First-principles data

When BaZn2As2 (P-3m1, #164) (+2% biaxial strain in the (0001) plane) is calculated with HSE06, the calculated smallest direct gap is 0.657 eV and the median energy of the optical transitions is 3.699 eV. We ran optB88-vdW on Na2Lu2SbCl5 (I4/mmm, #139) (at 1 GPa) and found that its volume is 26.7 Å³ per atom. We ran r2SCAN on Y4Co4Ga (C2/m, #12) and found that its density of states within about 0.2 eV of the Fermi level is 0.946 states/eV per atom, its shear modulus (Hill average) is 27.91 GPa, its Young's modulus (Hill average) is 75.63 GPa, its Poisson's ratio (Hill average) is 0.355, its longitudinal speed of sound in a polycrystal is 4.389 km/s and its transverse speed of sound in a polycrystal is 2.082 km/s. We ran OFR2 on Pt3Mg7 (Im-3m, #229) (remark: doubtful: it includes the strain energy of another functional's geometry) and found that its energy of formation is -0.57 eV per atom. When Co2NiSi2 (P3m1) is calculated with PET-OMat-S (machine-learned potential), the volume is 12.7 Å³ per atom. We ran r2SCAN on TaWV2C4 (C2/m, #12) and found that its energy of formation is -0.43 eV per atom. We ran r2SCAN+D3(BJ) on C9H8BrNS (P-1) (remark: doubtful) and found that its mean electron mass is 3.47 electron masses. We ran PET-OMat-S (machine-learned potential) on NbCr6Ge6 (P6/mmm, #191) and found that its shear modulus (Hill average) is 98.81 GPa, its Young's modulus (Hill average) is 247.4 GPa, its elastic constant C11 is 290.2 GPa, its elastic constant C12 is 113.0 GPa, its elastic constant C13 is 89.29 GPa and its elastic constant C33 is 333.5 GPa. When Ag2Se3 (Immm, #71) is calculated with MACE-MPA-0 (machine-learned potential), the energy of formation is 0.06 eV per atom. When MgPb3S3Se (R3m) (+3% biaxial strain in the (0001) plane) is calculated with TASK, the onset of strong absorption (10 per μm) is 3.059 eV, the reflectance at 589 nm is 28.31 %, the refractive index at 589 nm is 3.274, the extinction coefficient at 589 nm is 0.038, the refractive index at 193 nm is 1.113 and the extinction coefficient at 193 nm is 1.797. We ran PBEsol+DMFT on ZrNbCN (Pmma, #51) and found that its largest lasting moment of a d shell in the paramagnet is 0.027 μB, its largest instantaneous moment of a d shell is 1.645 μB and its mass enhancement of the quasiparticles is 1.040. When As2S2Se (R3m) (+0.5% biaxial strain in the (0001) plane) is calculated with HLE17, the hole mass (harmonic mean over directions) is 0.617 m_e. We ran BEEF-vdW on Hf2S2SeTe (Cm, #8) (Cm order with 50% unlike pairs) (remark: doubtful: the gap is so narrow that the bands may be crossed or inverted) and found that its calculated band gap is 0.13 eV. We ran EAM (force field) on MgZr6Al (Amm2, #38) and found that its shear modulus (Hill average) is 27.01 GPa, its Young's modulus (Hill average) is 74.02 GPa, its highest zone-centre vibration of the computed cell is 300.3 cm⁻¹, its energy relative to the P4/mmm order is -1.643 meV/atom, its Poisson's ratio (Hill average) is 0.370 and its longitudinal speed of sound in a polycrystal is 4.863 km/s. When Ni3Cu4 (R3m, #160) is calculated with PET-OMat-S (machine-learned potential), the bulk modulus is 169 GPa. We ran r2SCAN on RhPdAs (P-62m, #189) (+1% uniaxial strain along [0001]) and found that its density of states within about 0.2 eV of the Fermi level is 0.266 states/eV per atom, its energy relative to the unstrained cell is 0.531 meV/atom and its uniaxial stress, positive in tension is 1.287 GPa. We ran PBEsol on Pt10AlGaAs2 (I4/mmm, #139) and found that its elastic constant C33 is 281.4 GPa, its elastic constant C44 is 84.47 GPa, its Poisson's ratio (Hill average) is 0.354, its longitudinal speed of sound in a polycrystal is 4.381 km/s, its transverse speed of sound in a polycrystal is 2.081 km/s and its elastic Debye temperature is 279.7 K. We ran PET-OMat-S (machine-learned potential) on SrMg2Cu2 (I4/mmm, #139) and found that its bulk modulus is 41 GPa. We ran HSE06 on Hf5Ga4 (P6_3/mcm, #193) (remark: without LO-TO splitting) and found that its top optical phonon is 237 cm⁻¹. We ran HSE06+D3 on AtBr2F (Cmc2_1, #36) (remark: doubtful: it relaxed to a cell whose proportions differ from the given one's by over 8%) and found that its calculated band gap is 2.33 eV. We ran r2SCAN on CdBi2S4 (C2/m) and found that its density is 6.213 g/cm³, its mean distance to the nearest neighbour is 2.631 Å, its lattice constant a is 13.15 Å, its lattice constant b is 3.994 Å, its lattice constant c is 14.91 Å and its β of the conventional cell is 115.9 °. When it is measured, a = 13.12, b = 3.986, c = 14.623 Å (single crystal, 296.2 K, single-crystal X-ray diffraction, on the paper's own axes). When SrCu (R-3m) is calculated with SCAN, the density of states within about 0.2 eV of the Fermi level is 0.543 states/eV per atom and the mean Fermi velocity is 5.322 10⁵ m/s. We ran r2SCAN on Cs2KSnOF5 (I4mm, #107) and found that its volume is 19.6 Å³ per atom. When La2NiTiO6 (R-3, #148) is calculated with r2SCAN (remark: not the ground state; doubtful), the mean electron mass is 1.23 electron masses. When La3Si2 (P4/mbm, #127) is calculated with N12, the volume is 26.2 Å³ per atom. When AuSnBi (P-43m) is calculated with PBEsol, the volume is 26.5 Å³ per atom. We ran r2SCAN on MgZr2Mo (P4/mmm, #123) and found that its volume is 20.6 Å³ per atom. We ran rigid-ion Morse (force field) on rutile SnO2 (P42/mnm) and found that its shear modulus (Hill average) is 116.7 GPa, its Young's modulus (Hill average) is 296.1 GPa, its elastic constant C11 is 302.1 GPa, its elastic constant C12 is 188.0 GPa, its elastic constant C13 is 131.3 GPa and its elastic constant C33 is 421.5 GPa. When it is measured, the shear modulus is 98 GPa (polycrystal, 293 K), the Young's modulus is 263 GPa (298 K), the C11 is 261.7 GPa (cassiterite (rutile structure), 298 K), the C12 is 177.2 GPa (cassiterite (rutile structure), 298 K), the C13 is 156 GPa (single crystal, ultrasonic pulse superposition) and the C33 is 449.6 GPa (single crystal). When hexagonal close-packed Ti is calculated with LAK, the density of states within about 0.2 eV of the Fermi level is 0.816 states/eV per atom and the mean Fermi velocity is 3.272 10⁵ m/s. We ran r2SCAN on Tl2GeClBr3 (Immm, #71) (remark: doubtful) and found that its extinction coefficient at 589 nm is 0.215 and its refractive index at 193 nm is 1.349. When CaAl2ZrO6 (R32, #155) is calculated with PBE0-1/3, the calculated band gap is 6.85 eV. When C12H8N2Te4 (P-1, #2) is calculated with r2SCAN+D3(BJ)-ATM, the density of states within about 0.4 eV of the Fermi level is 0.088 states/eV per atom.